First-principles data

| formula | space group | case | theory | volume [Å³/atom] | experiment |
|---|---|---|---|---|---|
| BLiSe2 | P3m1 | under biaxial strain of -1.5% in the (0001) plane | MACE-MPA-0 (machine-learned potential) | 18 | - |
| AlPd3 | Pm-3m | - | LDA | 14 | - |
| Al3As6B2Ga | Cm | under biaxial strain of -1.5% in the (001) plane | PET-OMat-S (machine-learned potential) | 20 | - |
| gray selenium (Se) | - | under biaxial strain of +0.5% in the (0001) plane | vdW-DF-cx | 26 | unstrained Se (P3121): volume = 27.26 Å³/atom (diffraction) |
| PtGe (platinum monogermanide) | I-4m2 | - | GGA-PBEsol | 17 | PtGe (Pnma): volume = 16.14 Å³/atom (diffraction) |
| Sb2SeTe2 | R3m | - | r²SCAN+D3(BJ) | 31 | Sb2SeTe2 (R-3m): volume = 30.32 Å³/atom (302 K, diffraction) |
| Gd2CuO4 (gadolinium copper oxide) | I4/mmm | under uniaxial strain of -0.5% in the [110] direction | GGA-PBEsol | 12 | unstrained Gd2CuO4 (I4/mmm): volume = 12.85 Å³/atom (diffraction) |
| O4TaV | Cmc21 | 5 GPa | PET-OMat-S (machine-learned potential) | 12 | - |
| Ti2NF2Cl | Pmmm | -2% uniaxial strain along [010] | GGA-PBEsol | 13 | - |
| antifluorite Be2Si | - | - | GGA-PBE | 12 | - |
| LiGaO2 | Fd-3m | - | MACE-MPA-0 (machine-learned potential) | 9 | LiGaO2 (Pna21): volume = 10.75 Å³/atom (diffraction) |
| FeMgO2 | Pmmm | - | LDA | 9 | - |
| Nb3Te4 | P63/m | - | r²SCAN+SOC | 26 | volume = 25.69 Å³/atom (diffraction) |
| Ni7Al2Sn2 | P-6m2 | - | GGA-PBE | 14 | - |
| Ni | Fm-3m | +0.8% biaxial strain in the (111) plane | GGA-PBE | 11 | unstrained Ni (Fm-3m): volume = 10.94 Å³/atom (diffraction) |
| ZrTi2FeNi2 | P21/m | +2% biaxial strain in the (001) plane | PET-OMAD-S (machine-learned potential) | 14 | - |